Calculated properties

Zn$_2$Ga$_2$C$_3$ (zinc gallium carbide) in R3m, rhombohedral was studied in GGA-PBEsol, where its calculated band gap equals 0.0 eV. Within HSE, TiSi$_2$C$_3$ in P3m1, trigonal is found to have a calculated band gap of 1.9 eV. Within GW (G0W0@PBEsol), GaAlO$_3$ (gallium aluminum oxide) in R3c, rhombohedral is found to have a calculated band gap of 6.2 eV. Experiment gives GaAlO3 (alloy, R-3c) a band gap of 6.45 eV (film, XPS energy-loss onset). GeSi$_3$ in R3m, rhombohedral (-2% biaxial strain in the (0001) plane) was studied in GGA-PBE, where its calculated band gap equals 0.4 eV. Within PBEsol0, cubic rubidium cadmium fluoride (on the lattice of CsCdF3) is found to have a calculated band gap of 5.3 eV. Within GGA-PBE, Mg2CdO3 in Immm (-1.5% biaxial strain in the (001) plane) is found to have a calculated band gap of 1.8 eV. Within GGA-PBE, TiNbC$_2$ (titanium niobium carbide) in P4/mmm, tetragonal (at 3 GPa) is found to have a calculated band gap of 0.0 eV. Within GGA-PBEsol, ScCuOTe in Pmm2 is found to have a calculated band gap of 0.0 eV.